[EAM (force field)] Ag3Al5 in P4/mmm: elastic constant C44 = 35.07 GPa, Poisson's ratio (Hill average) = 0.371, longitudinal speed of sound in a polycrystal = 4.950 km/s, transverse speed of sound in a polycrystal = 2.244 km/s, elastic Debye temperature = 294.7 K
[DFT (PBEsol)] L12 TiPd3 in Pm-3m, No. 221: lattice constant a = 3.869 Å, density = 10.53 g/cm³, mean distance to the nearest neighbour = 2.736 Å [expt.: a = 3.82 Å (diffraction)]
[DFT (PBEsol)] Hf2WMo3N6 in P3m1, No. 156, -0.75% biaxial strain in the (0001) plane: volume = 10.3 Å³/atom
[DFT (PBE)] spinel ZnCr2Se4: lattice constant a = 10.59 Å, density = 5.424 g/cm³, mean distance to the nearest neighbour = 2.502 Å [expt.: a = 10.497 Å (spinel), density 5.49 g/cm³ (spinel, pycnometric)]
[DFT (PBEsol)] 4H-germanium: bulk modulus = 65 GPa [expt.: Ge (Fd-3m): bulk modulus 75.2 GPa (single crystal, 298 K, from single-crystal stiffnesses)]
[PBE+D3(BJ)] GaBNP in P-6m2, No. 187, +1% biaxial strain in the (0001) plane: strain normal to the (0001) plane = -0.197 %
[PBE0@PBE] PbBPF10 in P-62m, No. 189, on the lattice of BaBPF10: calculated band gap = 8.43 eV
[DFT (LDA)] RhIn3 in P42/mnm, No. 136: formation energy = -0.33 eV/atom
[DFT (PBE)] FeCu4 in R-3m: lattice constant a = 2.551 Å, lattice constant c = 31.76 Å, density = 8.627 g/cm³, mean distance to the nearest neighbour = 2.551 Å
[DFT (LDA)] GaAlS3 in R-3, No. 148: formation energy = -1.09 eV/atom
[DFT (r2SCAN)] Li2TaNbO6 in P4/mmm (remark: doubtful: it includes the strain energy of another functional's geometry): formation energy = -2.66 eV/atom
[DFT (PBEsol)] sarcopside-type Ni3P2O8 in P21/c, No. 14: calculated band gap = 0.84 eV [expt.: band gap 4.74 eV (powder, diffuse reflectance)]
[DFT (PBEsol)] GeSi2O6 in C222, No. 21, +1.6% uniaxial strain along [001]: calculated band gap = 4.36 eV
[DFT (r2SCAN)] AlBiFe2O6 in R3, No. 146, on the lattice of TiBiFe2O6: magnetic moment = 0.00 μB/atom
[PBE+D3(BJ)] ZrCl4 in P2/c, -2% uniaxial strain along [100] (remark: doubtful): hole mass (harmonic mean over directions) = 1.871 m_e
[DFT (PBEsol)] GeSiN2O in P21, +1.5% biaxial strain in the (100) plane: calculated smallest direct gap = 3.359 eV